Computed values

Compound  Symmetry  System  Theory  Remark  Result  experimental value
rhombohedral ordered In1.5Ga0.5O3  R3, No. 146  strained +3.38% in shear between [0001] and [11-20]  PBE0@PBE  -  theoretical smallest direct gap 3.396 eV  -
TiSnS4  -  sheet, on the lattice of ZrSnS4  HSEsol  -  theoretical smallest direct gap 1.439 eV  -
BaPbSn2O6  Amm2  +0.8% biaxial strain in the (001) plane  GGA-PBE  -  theoretical smallest direct gap 1.247 eV  -
rock-salt NaCl  Fm-3m  +1.5% uniaxial strain along [111]  GGA-PBEsol  -  theoretical smallest direct gap 4.970 eV  unstrained NaCl (Fm-3m): band gap 9.1 eV
rhombohedral ordered AlIn0.5Ga0.5O3  R3, No. 146  -  GW (G0W0@PBE)  -  theoretical smallest direct gap 5.356 eV  -
orthorhombic ordered Hf0.75Zr0.25O2  Cmmm, No. 65  -  WC  -  theoretical smallest direct gap 3.417 eV  -
monoclinic Si2GeN4  P21/m, No. 11  uniaxial strain ε = -1% along [100]  DFT-LDA  -  theoretical smallest direct gap 3.936 eV  -
trigonal ZrPbN2  P3m1, No. 156  -  HSE06 hybrid DFT  -  theoretical smallest direct gap 1.704 eV  -
orthorhombic AsNbO4  Cmcm, No. 63  using the AsVO4 cell parameters  HSE06 hybrid DFT  -  theoretical smallest direct gap 1.201 eV  -
tetragonal WHfO5  I4mm, No. 107  -  r2SCAN meta-GGA  -  theoretical smallest direct gap 1.929 eV  -
trigonal MoSeTe  P-3m1, No. 164  -  GGA-PBE  -  theoretical smallest direct gap 1.284 eV  -
monoclinic Na3BS3  C2/c, No. 15  strained +1.5% in shear between [001] and [010]  DFT-LDA  -  theoretical smallest direct gap 2.461 eV  -
hexagonal GeSb4Te7  P-3m1  +2.4% biaxial strain in the (0001) plane, other dimensions held  rVV10  doubtful: the gap is so narrow that the bands may be crossed or inverted  theoretical smallest direct gap 0.143 eV  -
tetragonal ordered SrTi0.5Zr0.5O3  I4/m, No. 87  -  PBE0  -  theoretical smallest direct gap 4.842 eV  -
orthorhombic K2SbNbO6  Pmm2, No. 25  -  HSE06@PBE  -  theoretical smallest direct gap 3.166 eV  -
In2AlAs3  I-4m2  -  PBE0@PBE  -  theoretical smallest direct gap 1.593 eV  -
InGa6AlN8  P-42m  +2.4% biaxial strain in the (001) plane, other dimensions held  HSE06@PBE  -  theoretical smallest direct gap 2.221 eV  -
B1 KBr  -  -  DFT-LDA  -  theoretical smallest direct gap 4.348 eV  band gap 7.4 eV
WSSe  -  sheet  PW91  -  theoretical smallest direct gap 1.841 eV  -
orthorhombic SnO  Pmn21, No. 31  strained +5.4% in shear between [001] and [100]  HSE06@PBE  -  theoretical smallest direct gap 2.554 eV  unstrained SnO (P4/nmm): smallest direct gap 2.27 eV
stannite CdCu2GeSe4  -  -1.2% (001) biaxial strain  PBEsol0  -  theoretical smallest direct gap 1.172 eV  unstrained CdCu2GeSe4 (α, stannite type, I-42m): band gap 1.2 eV
La5YO9  P3m1  +1.5% biaxial strain in the (11-20) plane  GGA-PBE  -  theoretical smallest direct gap 3.844 eV  -
Bi3SbSe2Te4  -  two-dimensional crystal, under an in-plane biaxial strain of +0.75%  GGA-PBEsol  -  theoretical smallest direct gap 1.079 eV  -
Zn2PI  -  two-dimensional crystal  PW91+SOC  -  theoretical smallest direct gap 1.117 eV  -
rutile NiF2  P42/mnm, No. 136  -1.6% (001) biaxial strain  HSE06 hybrid DFT  -  theoretical smallest direct gap 6.013 eV; largest spin moment on one atom 1.778 μB  unstrained NiF2 (P42/mnm): band gap 9.0 eV; unstrained NiF2 (tetragonal, P42/mnm): ordered moment 2 μB (for Ni, 23 K)
orthorhombic ordered Hf0.5Ti0.5O2  P21212, No. 18  strained +4.5% in shear between [100] and [010]  HSE06 hybrid DFT  -  theoretical smallest direct gap 4.286 eV  -
trigonal In2GaN3  P-3m1, No. 164  -  GGA-PBE  -  theoretical smallest direct gap 0.348 eV  -
hexagonal ordered GaSe0.5S0.5  P-6m2, No. 187  -  HSE06@PBE  -  theoretical smallest direct gap 1.762 eV  -
PbTiO3  Amm2  -  GW (G0W0@PBE)  -  theoretical smallest direct gap 4.361 eV  -
Al2O3  R3m  -  vdW-DF  -  theoretical smallest direct gap 4.192 eV  Al2O3 (R-3c): band gap 8.8 eV
LaYAl2O6  P4/mmm  -  r²SCAN+rVV10  -  theoretical smallest direct gap 3.746 eV  -
monoclinic SnBaP2O8  C2/m, No. 12  +2.4% strain along [001], no Poisson relaxation  HSE06@PBE  -  theoretical smallest direct gap 5.849 eV  unstrained SnBaP2O8 (C2/m): optical gap 3.65 eV (UV absorption edge, UV-Vis absorption)